DFT results

Within r2SCAN, Sc$_{15}$HfO$_{24}$ (R$\bar{3}$, no. 148) is found to have a modulus of rigidity of 85 GPa and a Young's modulus E of 220 GPa.

Within r2SCAN+rVV10, TlAlS$_{2}$ (C2/c, no. 15) is found to have a modulus of rigidity of 12 GPa and a Young's modulus E of 33 GPa.

Within r2SCAN, ZnRe$_{2}$N$_{4}$ (P6$_{3}$/mmc, no. 194) is found to have a modulus of rigidity of 89 GPa and a Young's modulus E of 236 GPa.

RhIrPt (P4/nmm, no. 129) was studied in r2SCAN, where its modulus of rigidity equals 141 GPa and its Young's modulus E equals 367 GPa.

Within r2SCAN, BaGeAs2 (I-42d) is found to have a modulus of rigidity of 20 GPa and a Young's modulus E of 53 GPa.

Within r2SCAN, LiZnAlS$_{3}$ (P2$_{1}$, no. 4) is found to have a modulus of rigidity of 28 GPa and a Young's modulus E of 72 GPa.

Within r2SCAN, Lu$_{17}$HfZr$_{7}$Al$_{15}$C$_{32}$ (Cm, no. 8) is found to have a modulus of rigidity of 121 GPa and a Young's modulus E of 291 GPa.

Within r2SCAN, Hf$_{3}$Ta$_{2}$W$_{2}$B$_{6}$C$_{4}$ (P$\bar{6}$m2, no. 187) is found to have a modulus of rigidity of 218 GPa and a Young's modulus E of 526 GPa.

Within LDA, RhCu$_{3}$H (P3m1, no. 156) is found to have a modulus of rigidity of 72 GPa and a Young's modulus E of 192 GPa.

Hg$_{2}$CdTe$_{2}$S (Cmc2$_{1}$, no. 36) was studied in r2SCAN+rVV10, where its modulus of rigidity equals 14 GPa and its Young's modulus E equals 37 GPa.

Within r2SCAN, BaSc$_{3}$InN$_{2}$ (P4/nmm, no. 129) is found to have a modulus of rigidity of 35 GPa and a Young's modulus E of 87 GPa.

LuPt$_{7}$ (Fm$\bar{3}$m, no. 225) was studied in r2SCAN, where its modulus of rigidity equals 66 GPa and its Young's modulus E equals 180 GPa.

FeGaAlSe$_{4}$ (I$\bar{4}$, no. 82) was studied in r2SCAN, where its modulus of rigidity equals 25 GPa and its Young's modulus E equals 62 GPa.

Within r2SCAN, CoNi$_{4}$Al$_{3}$ (Cmmm, no. 65) is found to have a modulus of rigidity of 92 GPa and a Young's modulus E of 235 GPa.

Sr$_{2}$ThIr$_{8}$PbGe$_{2}$Si$_{6}$ (P4/mmm, no. 123) was studied in r2SCAN, where its modulus of rigidity equals 81 GPa and its Young's modulus E equals 199 GPa.

Ti$_{10}$BSb$_{6}$ (P$\bar{3}$1m, no. 162) was studied in r2SCAN, where its modulus of rigidity equals 63 GPa and its Young's modulus E equals 161 GPa.

Li$_{2}$Al$_{2}$TiSi$_{3}$O$_{12}$ (P1, no. 1) was studied in r2SCAN, where its modulus of rigidity equals 68 GPa and its Young's modulus E equals 174 GPa.

NaMg$_{6}$GaS$_{8}$ (Fm$\bar{3}$m, no. 225) was studied in r2SCAN, where its modulus of rigidity equals 52 GPa and its Young's modulus E equals 126 GPa.

WReAl2B2 (Amm2) was studied in r2SCAN, where its modulus of rigidity equals 140 GPa and its Young's modulus E equals 354 GPa.

Within r2SCAN, Fe$_{2}$AlB$_{2}$ (Cmmm, no. 65) is found to have a modulus of rigidity of 157 GPa and a Young's modulus E of 383 GPa. In the lab, it shows a shear modulus of 107.7 GPa (298 K, mechanical resonance) and a Young's modulus of 264.5 GPa (298 K, mechanical resonance).

Within r2SCAN, ThAl$_{2}$ (I4$_{1}$/amd, no. 141) is found to have a modulus of rigidity of 63 GPa and a Young's modulus E of 154 GPa.

Within r2SCAN, TlY2Sc6Se3S9 (P-3m1) is found to have a modulus of rigidity of 18 GPa and a Young's modulus E of 44 GPa.

Ni5Mo2TeO14 (R3) was studied in r2SCAN+U+rVV10, where its modulus of rigidity equals 45 GPa and its Young's modulus E equals 113 GPa.

Pt$_{5}$Hg$_{3}$ (P4/mmm, no. 123) was studied in r2SCAN, where its modulus of rigidity equals 29 GPa and its Young's modulus E equals 82 GPa.